Simulation summary

According to a thermal average over PBEsol's bands (fitted to HSE06's), GaSe (gallium selenide) [No. 164] (carriers: electrons) has an electron conductivity mass m*c from the HSE06 band structure of 0.155 m_e.
According to r2SCAN+rVV10, CaInN [No. 186] has a net magnetic moment μ of 0.00 μB per atom.
At the r2SCAN+rVV10 level, Na2Tl2SiSe4 [C2/c] shows a net magnetic moment μ of 0.00 μB per atom.
As measured, Ni3CdN (Pm-3m) has a volume of 11.40 Å³/atom (diffraction). According to PBEsol, at 300 K with vibrations, Ni3CdN [Pm-3m] has a V(300 K) from PBEsol including phonons of 11.09 Å^3/atom.
At the an independent-particle absorption spectrum (r2SCAN, shifted to HSE06's gap) level, Li3Cu2In5O10 [No. 166] shows an independent-particle electronic dielectric constant of 3.87, an independent-particle birefringence Δn in the long-wavelength limit of 0.108, an independent-particle refractive index in the long-wavelength limit of 1.97, a spread in the absorption edge across light polarizations of 0.68 eV and a theoretical absorption onset offset E_onset − Eg of 2.71 eV.
At the vdW-DF-cx level, Pd3Al2 [No. 139] shows a mass density of 8.71 g/cm^3 and a density of states at the Fermi energy of 0.33 per eV per atom.
At the r2SCAN level, Hf2SeS [No. 187] shows a smallest principal value of the plasma frequency tensor of 0.94 eV, a largest principal value of the plasma frequency tensor of 1.17 eV, an RMS Fermi velocity vF,rms of 3.41 10⁵ m/s, a product of bulk resistivity and electron mean free path of 196.0 10⁻¹⁶ Ω m², a ρλ along the best axis of 178.6 10⁻¹⁶ Ω m² and a (ρλ)_max (worst axis) of 206.1 10⁻¹⁶ Ω m².
According to r2SCAN, LiCaMgSiN3 [No. 12] has a volume per atom of 11.6 Å^3/atom.